Relaxed structures from a DFT study of interstitial Ru in BeO (P63mc)

They can include metastable forms and reference structures, such as a clean host or a free molecule. Learned potentials proposed many of the starting structures, and made any amorphous part.

A periodic cell (Be52O52Ru, charge +4, net moment 2 μB), relaxed in DD-RSH-CAM:
105
Lattice="6.7271 6.991 0 -2.6908 9.3213 0 4.0363 2.3303 8.741" pbc="T T T"
Be 1.347 3.902 0.021
Be -0.005 6.202 0.015
Be 2.667 6.231 0.014
Be 1.352 8.555 0.022
Be 3.975 8.596 0.048
Be 2.682 10.88 0.024
Be 5.358 10.894 0.015
Be 1.335 13.195 0.018
Be 0.054 10.907 0.077
Be 4.027 13.143 0.052
Ru 6.693 6.985 0.701
O 1.337 3.882 1.664
O 4.032 3.904 1.68
O -0.012 6.233 1.651
O 2.699 6.222 1.655
O 1.327 8.552 1.667
O 4.041 8.559 1.681
O -0.008 10.879 1.717
O 2.682 10.885 1.688
O 5.384 10.875 1.655
O 4.03 13.216 1.692
O 5.437 6.257 1.839
O 6.741 8.485 1.894
O -1.405 8.6 1.893
Be 2.678 3.129 2.197
Be 3.971 5.429 2.212
Be 1.333 5.452 2.186
Be 0.033 7.743 2.214
Be 2.673 7.771 2.197
Be 1.352 10.091 2.2
Be 4.038 10.123 2.198
Be 6.723 10.154 2.209
Be 2.679 12.429 2.192
Be 5.4 12.42 2.202
Be 5.272 7.888 2.419
Be -1.253 10.16 2.439
Be 4.074 14.622 2.422
O 1.336 5.45 3.83
O 2.679 7.776 3.835
O 6.723 10.113 3.845
O 5.381 12.432 3.845
O 2.695 3.118 3.899
O 4.028 5.447 3.859
O -0.006 7.763 3.853
O 5.353 7.789 3.95
O 1.342 10.108 3.903
O 4.033 10.103 3.861
O 2.681 12.429 3.905
O 8.096 7.79 3.998
O 4.032 14.734 3.956
Be 4.03 3.92 4.273
Be 2.709 10.861 4.256
Be 1.306 3.925 4.351
Be 2.656 6.235 4.36
Be 5.377 6.225 4.419
Be 1.335 8.505 4.355
Be 3.994 8.545 4.412
Be 6.703 8.589 4.426
Be 0.006 10.892 4.367
Be 5.395 10.892 4.367
Be 4.075 13.188 4.408
Be 6.724 13.204 4.384
Be 5.398 15.509 4.431
O 5.396 6.239 6.041
O 2.657 6.253 6.008
O 1.322 8.524 6.012
O 4.017 8.525 6.034
O 6.683 8.573 6.047
O 5.412 10.886 6.014
O 8.05 10.906 6.007
O 4.046 13.192 6.043
O 6.715 13.208 6.045
O 4.032 3.925 6.143
O 9.396 8.546 6.136
O 2.71 10.859 6.149
O 5.359 15.495 6.052
Be 2.615 3.167 6.33
Be 1.339 10.018 6.328
Be 2.736 12.456 6.302
Be 4.019 5.665 6.495
Be 7.87 7.66 6.498
Be 4.218 10.004 6.493
Be 2.662 7.777 6.575
Be 5.364 7.778 6.59
Be 6.73 10.123 6.579
Be 5.404 12.426 6.584
Be 8.048 12.462 6.566
Be 4.025 14.739 6.592
Be 6.707 14.732 6.584
Be 4.015 4.05 7.802
Be 9.281 8.477 7.793
Be 2.812 10.784 7.804
O 4.02 5.52 8.133
O 8.008 7.735 8.134
O 4.097 10.071 8.134
O 9.422 10.101 8.128
O 8.062 17.105 8.132
O 6.708 5.412 8.241
O 2.666 7.79 8.223
O 5.375 7.773 8.227
O 6.743 10.115 8.226
O 2.623 12.398 8.182
O 5.36 12.433 8.24
O 8.065 12.434 8.224
O 6.722 14.769 8.238

A periodic cell (Be52O52Ru, charge +3, net moment 1 μB), relaxed in DD-RSH-CAM:
105
Lattice="6.7271 6.991 0 -2.6908 9.3213 0 4.0363 2.3303 8.741" pbc="T T T"
Be 1.358 3.896 0.025
Be 0 6.198 0.022
Be 2.675 6.226 0.021
Be 1.359 8.552 0.028
Be 3.992 8.579 0.047
Be 2.692 10.874 0.029
Be 5.367 10.884 0.023
Be 1.346 13.192 0.026
Be 0.05 10.897 0.058
Be 4.032 13.15 0.052
Ru 6.724 6.991 0.666
O 1.342 3.875 1.667
O 4.039 3.894 1.68
O -0.004 6.227 1.655
O 2.703 6.215 1.658
O 1.334 8.546 1.669
O 4.046 8.545 1.68
O -0.005 10.872 1.706
O 2.69 10.875 1.688
O 5.39 10.869 1.66
O 4.033 13.211 1.69
O 5.427 6.24 1.905
O 6.735 8.489 1.911
O -1.393 8.576 1.914
Be 2.687 3.122 2.197
Be 1.343 5.444 2.189
Be 4.02 5.443 2.21
Be 0.01 7.754 2.215
Be 2.682 7.763 2.197
Be 1.353 10.088 2.201
Be 4.047 10.105 2.201
Be 6.728 10.115 2.21
Be 2.687 12.425 2.197
Be 5.399 12.422 2.202
Be 5.294 7.822 2.403
Be -1.266 10.142 2.419
Be 4.038 14.659 2.406
O 1.343 5.444 3.835
O 2.688 7.77 3.838
O 5.388 12.426 3.846
O 2.7 3.109 3.897
O 4.029 5.437 3.878
O 0.005 7.755 3.863
O 1.349 10.102 3.9
O 4.038 10.099 3.865
O 6.729 10.11 3.854
O 2.687 12.423 3.898
O 5.355 7.785 3.96
O 8.101 7.784 3.994
O 4.036 14.725 3.965
Be 4.037 3.911 4.303
Be 2.713 10.861 4.291
Be 1.316 3.915 4.353
Be 2.668 6.226 4.362
Be 5.383 6.219 4.421
Be 1.342 8.502 4.359
Be 4.007 8.539 4.412
Be 6.706 8.578 4.42
Be 0.011 10.884 4.374
Be 5.401 10.886 4.368
Be 4.076 13.186 4.406
Be 6.731 13.2 4.383
Be 5.399 15.502 4.423
O 2.665 6.244 6.015
O 1.333 8.516 6.011
O 4.023 8.522 6.042
O 5.415 10.881 6.019
O 8.054 10.903 6.006
O 4.066 13.193 6.037
O 6.726 13.202 6.046
O 4.04 3.921 6.131
O 5.401 6.232 6.051
O 9.403 8.541 6.138
O 6.694 8.567 6.05
O 2.719 10.855 6.133
O 5.374 15.497 6.053
Be 2.619 3.167 6.376
Be 1.35 10.008 6.376
Be 2.76 12.46 6.377
Be 4.026 5.632 6.496
Be 7.902 7.67 6.498
Be 4.202 10.011 6.495
Be 2.671 7.769 6.579
Be 5.373 7.773 6.591
Be 6.734 10.116 6.58
Be 5.412 12.423 6.585
Be 8.057 12.454 6.572
Be 4.039 14.74 6.589
Be 6.718 14.729 6.585
Be 4.036 4.032 7.847
Be 9.293 8.477 7.84
Be 2.816 10.798 7.85
O 4.031 5.511 8.144
O 8.014 7.732 8.143
O 4.102 10.066 8.143
O 9.409 10.109 8.095
O 2.694 12.429 8.103
O 8.071 17.078 8.098
O 6.723 5.417 8.24
O 2.674 7.779 8.229
O 5.38 7.769 8.232
O 6.744 10.11 8.23
O 5.378 12.428 8.24
O 8.073 12.427 8.229
O 6.73 14.761 8.24

A periodic cell (Be52O52Ru, charge +2), relaxed in DD-RSH-CAM with forces of up to 0.15 eV/Å left:
105
Lattice="6.7271 6.991 0 -2.6908 9.3213 0 4.0363 2.3303 8.741" pbc="T T T"
Be 1.359 3.897 0.026
Be 0 6.198 0.024
Be 2.677 6.225 0.023
Be 1.359 8.553 0.029
Be 4.001 8.573 0.037
Be 0.04 10.893 0.045
Be 2.693 10.875 0.03
Be 5.367 10.884 0.025
Be 1.346 13.193 0.028
Be 4.033 13.159 0.042
Ru 6.725 6.989 0.618
O 1.344 3.877 1.666
O 4.038 3.891 1.678
O -0.004 6.225 1.655
O 2.701 6.214 1.659
O 1.336 8.547 1.668
O 4.046 8.544 1.676
O -0.007 10.871 1.698
O 2.689 10.876 1.686
O 5.386 10.87 1.661
O 4.031 13.212 1.685
O 5.41 6.232 1.933
O 6.73 8.507 1.927
O -1.381 8.567 1.93
Be 2.688 3.116 2.197
Be 1.343 5.444 2.185
Be 4.041 5.451 2.209
Be -0.012 7.767 2.209
Be 2.688 7.764 2.192
Be 1.346 10.091 2.2
Be 4.045 10.099 2.198
Be 6.727 10.091 2.207
Be 2.689 12.43 2.199
Be 5.393 12.426 2.196
Be 5.324 7.802 2.385
Be -1.297 10.127 2.395
Be 4.034 14.694 2.388
O 1.343 5.443 3.832
O 2.69 7.767 3.837
O 5.389 12.427 3.844
O 2.697 3.108 3.89
O 4.019 5.431 3.887
O 0.012 7.751 3.867
O 1.348 10.101 3.893
O 4.037 10.101 3.864
O 6.726 10.119 3.861
O 2.687 12.423 3.892
O 5.352 7.786 3.964
O 8.101 7.784 3.992
O 4.036 14.726 3.967
Be 4.034 3.906 4.332
Be 2.709 10.864 4.313
Be 1.318 3.912 4.354
Be 2.671 6.221 4.364
Be 5.38 6.217 4.408
Be 1.344 8.504 4.357
Be 4.011 8.539 4.407
Be 6.708 8.576 4.407
Be 0.008 10.882 4.379
Be 5.399 10.887 4.368
Be 4.071 13.191 4.399
Be 6.732 13.201 4.381
Be 5.399 15.506 4.41
O 2.668 6.239 6.018
O 5.399 6.229 6.049
O 1.337 8.509 6.004
O 4.022 8.526 6.042
O 6.698 8.565 6.048
O 5.408 10.88 6.021
O 8.05 10.905 6.001
O 4.072 13.198 6.028
O 6.726 13.201 6.044
O 4.041 3.916 6.109
O 9.406 8.542 6.131
O 2.717 10.857 6.113
O 5.376 15.504 6.05
Be 2.619 3.168 6.406
Be 1.351 10.005 6.404
Be 2.764 12.465 6.406
Be 4.03 5.596 6.494
Be 7.931 7.688 6.496
Be 4.173 10.025 6.496
Be 2.676 7.766 6.578
Be 5.374 7.771 6.585
Be 6.731 10.113 6.576
Be 5.409 12.424 6.582
Be 8.058 12.451 6.571
Be 4.041 14.746 6.583
Be 6.718 14.732 6.58
Be 4.039 4.014 7.938
Be 9.313 8.485 7.906
Be 2.799 10.81 7.925
O 4.033 5.508 8.148
O 8.018 7.735 8.149
O 4.098 10.069 8.148
O 9.37 10.136 8.069
O 2.742 12.457 8.071
O 8.075 17.023 8.068
O 6.728 5.426 8.236
O 2.681 7.771 8.226
O 5.381 7.769 8.229
O 6.735 10.108 8.227
O 5.385 12.429 8.236
O 8.071 12.433 8.226
O 6.727 14.756 8.234

A periodic cell (Be52O52Ru, charge +1, net moment 1 μB), relaxed in DD-RSH-CAM with forces of up to 0.25 eV/Å left:
105
Lattice="6.7271 6.991 0 -2.6908 9.3213 0 4.0363 2.3303 8.741" pbc="T T T"
Be 1.355 3.891 0.019
Be 0.001 6.199 0.028
Be 2.677 6.229 0.015
Be 1.349 8.552 0.033
Be 3.988 8.582 0.002
Be 0.021 10.891 0.03
Be 2.682 10.883 0.026
Be 5.36 10.888 0.021
Be 1.347 13.206 0.021
Be 4.03 13.176 0.029
Ru 6.736 6.972 0.622
O 1.346 3.872 1.659
O 4.039 3.887 1.669
O 0.013 6.21 1.659
O 2.708 6.211 1.652
O 1.36 8.538 1.673
O 4.054 8.542 1.66
O -0.001 10.862 1.686
O 2.692 10.875 1.677
O 5.388 10.869 1.657
O 4.043 13.212 1.678
O 5.408 6.211 1.967
O 6.743 8.514 1.955
O -1.283 8.512 2.078
Be 2.689 3.103 2.19
Be 1.354 5.435 2.18
Be 4.052 5.445 2.219
Be 2.708 7.762 2.187
Be 1.349 10.085 2.198
Be 4.048 10.094 2.19
Be 6.73 10.079 2.212
Be 2.696 12.434 2.194
Be 5.397 12.428 2.193
Be 0.032 7.743 2.267
Be 5.344 7.788 2.371
Be -1.288 10.088 2.395
Be 4.072 14.709 2.393
O 1.35 5.442 3.824
O 2.707 7.764 3.838
O 5.391 12.427 3.844
O 2.694 3.104 3.868
O 4.014 5.428 3.889
O 0.058 7.724 3.922
O 1.351 10.095 3.88
O 4.037 10.098 3.854
O 6.718 10.124 3.86
O 2.692 12.421 3.871
O 5.356 7.785 3.967
O 8.104 7.79 4.004
O 4.035 14.719 3.986
Be 1.314 3.911 4.334
Be 4.035 3.9 4.339
Be 2.706 10.865 4.328
Be 2.677 6.217 4.364
Be 5.379 6.211 4.403
Be 1.365 8.504 4.374
Be 4.022 8.539 4.405
Be 6.714 8.574 4.401
Be 0.011 10.881 4.387
Be 5.392 10.887 4.365
Be 4.066 13.189 4.401
Be 6.741 13.189 4.396
Be 5.413 15.502 4.391
O 4.035 3.917 6.04
O 2.668 6.234 6.02
O 1.349 8.511 6.008
O 4.022 8.531 6.043
O 6.699 8.569 6.047
O 5.388 10.883 6.018
O 8.018 10.921 5.954
O 4.066 13.198 6.025
O 5.391 6.228 6.052
O 9.407 8.55 6.093
O 2.711 10.862 6.071
O 6.718 13.199 6.051
O 5.383 15.511 6.051
Be 2.602 3.19 6.369
Be 1.346 10.02 6.416
Be 2.74 12.471 6.416
Be 4.028 5.55 6.491
Be 7.964 7.71 6.488
Be 4.135 10.044 6.497
Be 2.68 7.764 6.578
Be 5.375 7.772 6.58
Be 6.717 10.118 6.561
Be 5.395 12.425 6.582
Be 8.05 12.45 6.563
Be 6.72 14.74 6.574
Be 4.042 14.752 6.572
Be 9.308 8.564 7.985
O 9.263 10.212 7.951
Be 2.778 10.819 8.029
O 2.74 12.478 8.043
O 8.065 17.004 8.038
Be 3.97 3.985 8.072
O 8.022 7.755 8.147
O 6.729 5.434 8.23
O 4.022 5.498 8.152
O 2.683 7.772 8.227
O 5.379 7.768 8.227
O 4.088 10.07 8.154
O 6.71 10.115 8.217
O 5.375 12.429 8.235
O 8.053 12.454 8.219
O 6.722 14.76 8.231

A periodic cell (Be52O52Ru), relaxed in DD-RSH-CAM with forces of up to 0.18 eV/Å left:
105
Lattice="6.7271 6.991 0 -2.6908 9.3213 0 4.0363 2.3303 8.741" pbc="T T T"
Be 1.336 3.894 0.001
Be 2.629 6.213 0.003
Be 1.411 8.545 0.015
Be 0.045 10.939 0.004
Be 2.691 10.882 0.01
Be 5.384 10.875 0.004
Be 4.011 13.171 0.006
Ru 4.051 15.768 1.309
O 4.786 6.473 1.448
O -0.727 8.833 1.488
O 1.333 3.896 1.658
O 4.042 3.937 1.652
O -0.043 6.231 1.653
O 2.53 6.21 1.656
O 1.497 8.555 1.659
O 6.766 8.564 1.689
O 4.007 8.675 1.656
O 2.69 10.89 1.663
O 5.407 10.859 1.662
O 0.102 11.02 1.661
O 4.026 13.031 1.719
Be 2.71 3.179 2.197
Be 1.276 5.439 2.194
Be 3.883 5.47 2.163
Be 0.157 7.788 2.177
Be 2.725 7.771 2.188
Be 5.199 7.821 2.209
Be 1.393 10.107 2.185
Be 4.03 10.15 2.205
Be 6.74 10.098 2.207
Be -1.122 10.188 2.222
Be 2.642 12.384 2.211
Be 5.408 12.367 2.206
Be 4.04 14.324 2.545
O 1.328 5.436 3.848
O 4.022 5.441 3.828
O 0.016 7.76 3.832
O 2.701 7.762 3.846
O 5.361 7.754 3.833
O 8.107 7.764 3.842
O 1.351 10.094 3.846
O 6.729 10.09 3.843
O 2.691 3.125 3.85
O 4.035 10.105 3.862
O 2.677 12.412 3.873
O 5.39 12.408 3.865
O 4.035 14.655 4.018
Be 6.726 8.534 4.346
Be 1.338 3.89 4.374
Be 4.029 3.895 4.378
Be 2.68 6.215 4.377
Be 5.354 6.205 4.392
Be 1.354 8.542 4.381
Be 4.025 8.543 4.387
Be 0.02 10.885 4.392
Be 2.681 10.86 4.401
Be 5.391 10.859 4.387
Be 6.729 13.202 4.387
Be 5.412 15.524 4.385
Be 4.041 13.115 4.486
O 4.04 3.899 6.011
O 2.687 6.214 6.025
O 5.371 6.214 6.031
O 1.34 8.534 6.023
O 4.027 8.537 6.018
O 6.709 8.54 5.991
O 9.411 8.553 6.025
O 2.684 10.869 6.05
O 5.394 10.87 6.022
O 8.061 10.886 6.006
O 6.723 13.207 6.031
O 5.389 15.53 6.016
O 4.053 13.175 6.068
Be 2.683 3.135 6.521
Be 8.044 7.76 6.516
Be 4.052 10.085 6.534
Be 6.734 10.091 6.545
Be 2.69 12.439 6.55
Be 4.03 5.442 6.563
Be 2.68 7.766 6.562
Be 5.369 7.765 6.553
Be 1.328 10.08 6.598
Be 5.398 12.414 6.582
Be 8.068 12.436 6.556
Be 4.038 14.761 6.557
Be 6.725 14.756 6.567
O 7.971 7.749 8.127
O 9.387 10.171 8.131
O 4.033 5.442 8.211
O 6.729 5.466 8.201
O 2.681 7.759 8.214
O 5.346 7.765 8.196
O 4.115 10.079 8.152
O 6.748 10.096 8.197
O 5.398 12.426 8.224
O 2.746 12.516 8.152
O 8.066 12.453 8.204
O 6.7 14.74 8.217
O 7.983 16.973 8.205
Be 9.172 8.637 8.628
Be 4.045 3.894 8.72
Be 4.015 8.544 8.736
Be 8.064 10.918 8.737
Be 3.005 11.036 8.695
Be 5.373 15.556 8.729

A periodic cell (Be52O52Ru, charge -1, net moment 1 μB), relaxed in DD-RSH-CAM with forces of up to 0.43 eV/Å left:
105
Lattice="6.7271 6.991 0 -2.6908 9.3213 0 4.0363 2.3303 8.741" pbc="T T T"
Be 2.659 6.22 0.005
Be 1.384 8.539 0.021
Be 4.041 8.583 0.003
Be 0.02 10.922 0.009
Be 2.687 10.882 0.011
Be 4.018 13.213 0.028
O 4.782 6.485 1.472
O -0.717 8.847 1.502
Ru 4.046 15.684 1.517
O 4.042 3.931 1.65
O 6.777 8.707 1.619
O 1.348 3.938 1.652
O -0.044 6.223 1.651
O 2.536 6.215 1.655
O 1.499 8.535 1.659
O 4.021 8.684 1.653
O 2.658 10.853 1.658
O 5.416 10.862 1.653
O 0.088 11.033 1.656
O 4.015 12.888 1.714
Be 2.704 3.188 2.186
Be 1.284 5.46 2.189
Be 3.908 5.474 2.167
Be 0.127 7.79 2.175
Be 2.748 7.771 2.175
Be 5.274 7.842 2.186
Be 1.355 10.084 2.173
Be 6.752 10.142 2.183
Be -1.196 10.206 2.19
Be 4.031 10.152 2.192
Be 2.621 12.343 2.2
Be 5.412 12.345 2.197
Be 4.033 14.16 2.562
O 2.687 3.131 3.844
O 4.021 5.441 3.834
O 0.012 7.755 3.834
O 2.71 7.764 3.84
O 5.37 7.775 3.844
O 8.094 7.778 3.846
O 1.34 10.088 3.839
O 6.734 10.107 3.842
O 1.328 5.445 3.851
O 4.038 10.11 3.854
O 2.668 12.401 3.87
O 5.39 12.402 3.871
O 4.029 14.601 4.061
Be 6.73 8.544 4.345
Be 1.339 3.896 4.375
Be 4.028 3.894 4.376
Be 2.684 6.221 4.372
Be 5.377 6.198 4.365
Be 1.35 8.535 4.364
Be 4.035 8.546 4.378
Be 0.005 10.886 4.377
Be 2.676 10.854 4.388
Be 5.396 10.858 4.388
Be 6.724 13.204 4.389
Be 5.387 15.513 4.357
Be 4.036 13.092 4.519
O 4.041 3.902 6.008
O 2.685 6.221 6.019
O 5.377 6.223 6.025
O 1.341 8.53 6.001
O 4.027 8.543 6.016
O 6.717 8.55 5.999
O 9.413 8.562 6.009
O 2.687 10.869 6.026
O 5.391 10.868 6.027
O 8.063 10.892 6.011
O 6.721 13.208 6.037
O 5.391 15.534 6.014
O 4.05 13.158 6.095
Be 2.688 3.136 6.532
Be 5.375 7.773 6.55
Be 8.057 7.766 6.524
Be 4.044 10.089 6.547
Be 4.036 5.453 6.555
Be 2.68 7.774 6.561
Be 1.331 10.084 6.56
Be 6.734 10.094 6.555
Be 2.681 12.43 6.567
Be 5.397 12.409 6.598
Be 8.07 12.441 6.56
Be 4.039 14.763 6.553
Be 6.726 14.765 6.566
O 8.006 7.756 8.135
O 9.399 10.176 8.136
O 8.025 17.017 8.137
O 4.038 5.473 8.183
O 6.728 5.466 8.198
O 2.682 7.772 8.208
O 5.36 7.779 8.192
O 4.089 10.081 8.159
O 6.749 10.104 8.2
O 5.392 12.425 8.229
O 2.722 12.501 8.159
O 8.069 12.46 8.202
O 6.707 14.753 8.215
Be 4.046 3.91 8.74
Be 5.376 6.237 8.735
Be 4.017 8.554 8.733
Be 9.267 8.629 8.676
Be 2.866 10.981 8.721
Be 9.425 13.216 8.74
Be 5.378 15.562 8.729

A periodic cell (Be52O52Ru, charge -2), relaxed in DD-RSH-CAM with forces of up to 0.19 eV/Å left:
105
Lattice="6.7271 6.991 0 -2.6908 9.3213 0 4.0363 2.3303 8.741" pbc="T T T"
Be -0.031 1.467 0.007
Be 2.721 6.26 0.044
Be 0.077 10.699 0.044
Be 1.359 13.143 0.032
Be 1.523 3.469 0.085
Be -0.12 6.352 0.122
O 1.277 5.85 0.22
O 1.391 3.784 1.641
O -1.355 8.549 1.643
O 4.066 8.565 1.646
O 2.696 10.859 1.636
O 5.392 10.896 1.633
O 3.995 13.187 1.647
O 4.048 3.849 1.673
O 5.41 6.2 1.656
O 2.837 6.27 1.743
O 1.356 8.5 1.652
O 6.732 8.515 1.666
O 0.029 10.793 1.685
Be 1.343 5.493 1.757
O -0.186 6.298 1.795
Be 4.056 10.116 2.149
Be 6.737 10.11 2.145
Be 2.719 3.062 2.213
Be 4.06 5.419 2.194
Be 5.392 7.748 2.18
Be -0.031 7.785 2.248
Be 2.72 7.764 2.201
Be -1.329 10.067 2.186
Be 1.371 10.053 2.197
Be 2.683 12.414 2.191
Be 5.327 12.441 2.236
Be 4.046 14.742 2.172
O 6.734 10.157 3.748
O 2.69 3.095 3.825
O 4.015 5.395 3.793
O 2.691 7.787 3.823
O 5.394 7.773 3.843
O 8.102 7.751 3.798
O 1.381 10.084 3.826
O 4.05 10.14 3.772
O 2.69 12.424 3.837
O 4.066 14.733 3.79
O 1.337 5.46 3.857
O 0.001 7.799 3.878
O 5.359 12.427 3.868
Be 6.83 8.613 4.229
Be 1.363 3.942 4.327
Be 5.373 6.133 4.309
Be 2.67 6.202 4.314
Be 4.004 8.593 4.271
Be 5.395 10.894 4.341
Be 4.025 3.862 4.373
Be 1.352 8.55 4.393
Be 0.02 10.866 4.413
Be 2.695 10.884 4.365
Be 4.034 13.203 4.409
Be 6.747 13.207 4.355
Be 5.367 15.542 4.403
O 5.32 5.787 5.788
O 3.964 8.744 5.846
O 6.932 8.819 5.769
O 3.999 3.809 6.014
O 2.686 6.231 5.985
O 1.351 8.543 6.025
O 0.12 10.907 5.966
O 2.698 10.903 6.005
O 5.414 10.881 6.003
O 8.128 10.954 6.005
O 4.056 13.128 6.045
O 6.726 13.22 6.031
O 5.325 15.503 6.023
Be 5.507 8.438 6.104
Be 2.696 3.034 6.521
Be 3.989 5.346 6.465
Be 2.758 7.781 6.533
Be 1.319 10.11 6.529
Be 4.002 10.184 6.541
Be 6.84 10.211 6.524
Be 2.681 12.421 6.546
Be 8.094 12.472 6.53
Be 6.701 14.789 6.549
Be 5.399 12.424 6.556
Be 3.972 14.756 6.595
Be 7.336 7.532 6.774
Ru 5.185 7.067 7.348
O 2.682 7.782 8.212
O 9.403 10.041 8.208
O 6.792 10.123 8.174
O 3.988 10.155 8.186
O 5.442 12.329 8.212
O 2.683 12.391 8.216
O 8.098 12.436 8.2
O 6.747 14.739 8.204
O 8.068 17.07 8.206
O 3.982 5.288 8.251
O 8.066 7.723 8.269
O 4.213 14.479 8.325
Be 9.398 8.498 8.713
Be 5.411 10.801 8.732
Be 2.659 10.875 8.735
Be 8.105 10.878 8.725
Be 6.746 13.182 8.724
Be 9.448 13.196 8.736
Be 8.056 15.52 8.728

A periodic cell (Be52O52Ru, charge -1, net moment 1 μB), relaxed in r2SCAN with forces of up to 0.49 eV/Å left:
105
Lattice="6.7271 6.991 0 -2.6908 9.3213 0 4.0363 2.3303 8.741" pbc="T T T"
Be 5.334 6.17 0.011
Be -0.032 6.397 0.005
Be -1.409 8.595 0.007
Be 0.039 10.76 0.011
Be 5.255 10.841 0.006
Be 1.442 13.191 0.011
Be 4.015 13.247 0.003
Be 1.898 3.566 0.377
O 2.701 6.219 1.645
O 1.345 8.538 1.646
O 4.057 3.872 1.685
O -0.004 6.243 1.66
O 5.367 6.2 1.668
O 6.72 8.533 1.656
O -1.368 8.553 1.662
O 4.048 8.564 1.655
O 0.009 10.839 1.681
O 2.674 10.882 1.659
O 5.369 10.878 1.66
O 4.033 13.213 1.66
O 1.475 3.801 1.878
Be 1.356 5.428 2.163
Be 4.029 5.432 2.199
Be -0.007 7.782 2.193
Be 2.693 7.773 2.166
Be 5.372 7.765 2.187
Be -1.355 10.091 2.199
Be 1.355 10.075 2.196
Be 4.03 10.108 2.188
Be 6.741 10.091 2.174
Be 2.713 12.426 2.2
Be 5.387 12.435 2.171
Be 4.028 14.757 2.195
Be 2.782 3.038 2.34
O 1.328 5.444 3.824
O 4.018 5.426 3.833
O -0.009 7.776 3.835
O 2.681 7.775 3.803
O 5.373 7.771 3.827
O 8.07 7.761 3.836
O 1.349 10.09 3.839
O 4.03 10.116 3.821
O 6.715 10.1 3.835
O 2.704 12.427 3.836
O 5.379 12.431 3.83
O 4.038 14.752 3.826
O 2.725 3.066 3.916
Be 2.664 6.225 4.342
Be 4.017 8.562 4.338
Be 1.346 3.886 4.367
Be 4.054 3.87 4.385
Be 5.378 6.207 4.371
Be 1.34 8.542 4.368
Be 6.73 8.552 4.354
Be 0 10.842 4.407
Be 2.687 10.878 4.377
Be 5.38 10.878 4.37
Be 4.04 13.208 4.383
Be 6.718 13.21 4.365
Be 5.367 15.53 4.383
O 3.988 8.618 5.943
O 4.025 3.83 5.982
O 2.617 6.239 5.95
O 5.42 6.161 5.953
O 9.4 8.517 6.029
O 1.324 8.559 5.997
O 6.769 8.58 5.967
O 2.662 10.891 6.014
O 5.378 10.879 6.019
O 8.079 10.896 6.013
O 4.029 13.189 6.029
O 6.697 13.218 6.011
O 5.373 15.532 6.026
Be 3.894 5.363 6.502
Be 2.688 7.787 6.543
Be 5.373 7.96 6.51
Be 2.67 3.08 6.572
Be 8.049 7.753 6.558
Be 1.328 10.097 6.562
Be 4.006 10.139 6.556
Be 6.746 10.127 6.568
Be 2.673 12.441 6.558
Be 5.372 12.426 6.556
Be 8.039 12.451 6.556
Be 4.02 14.753 6.596
Be 6.724 14.77 6.552
O 3.477 5.048 8.044
O 5.43 8.485 8.043
Ru 4.613 6.687 8.092
O 8.039 7.732 8.212
O 2.584 7.892 8.172
O 9.341 9.962 8.215
O 6.813 10.228 8.207
O 3.937 10.252 8.204
O 5.385 12.379 8.202
O 2.656 12.458 8.213
O 7.942 12.49 8.204
O 6.767 14.783 8.205
O 8.033 17.115 8.215
O 4.33 14.565 8.258
Be 3.949 3.793 8.737
Be 6.77 8.658 8.73
Be 5.397 10.867 8.721
Be 8.1 10.931 8.729
Be 6.671 13.226 8.74
